Computed values

Compound & Symmetry & Case & Method & Result & experiment \\
\hline
yttrium thiophosphate & No. 82 & at the lattice parameters of InPS$_4$ & PBE & C$_{11}$ 30.86 GPa; C$_{12}$ 16.99 GPa; C$_{13}$ 15.46 GPa; C$_{33}$ 9.01 GPa; C$_{44}$ 3.23 GPa & - \\
SiGe & P63/mmc & - & PBEsol+SOC & density of states within about 0.2 eV of the Fermi energy 0.362 states/eV per atom; average Fermi velocity 11.16 10⁵ m/s & - \\
MgZnO2 & R3m & - & PET-OMAD-S (machine-learned potential) & lowest zone-centre optic mode frequency (negative when imaginary) 115.1 cm⁻¹ & - \\
Li4CaCdSn2 & R-3m & - & revPBE & theoretical band gap 0.0 eV & - \\
Zr2GeSiO8 & I-4 & +1.5% biaxial strain in the (110) plane & PBEsol & strain energy 5.070 meV atom⁻¹; average in-plane normal stress (+ tensile, − compressive) 5.280 GPa & - \\
Ti$_3$Si$_3$N$_8$ & No. 174 & - & HSE06 & theoretical direct band gap 3.328 eV & - \\
cobalt monoboride & No. 62 & -1.2% uniaxial strain parallel to [100] & SevenNet-l3i5 (machine-learned potential) & volume 8 Å³/atom & unstrained CoB (Pnma): volume 7.86 Å³/atom (diffraction) \\
cobalt zirconium silicide (Co$_2$ZrSi$_2$) & No. 139 & - & PBEsol & lattice parameter a 3.703 Å; lattice parameter c 9.585 Å; volumetric mass density 6.703 g/cm³; average distance from each atom to its closest neighbor 2.350 Å & - \\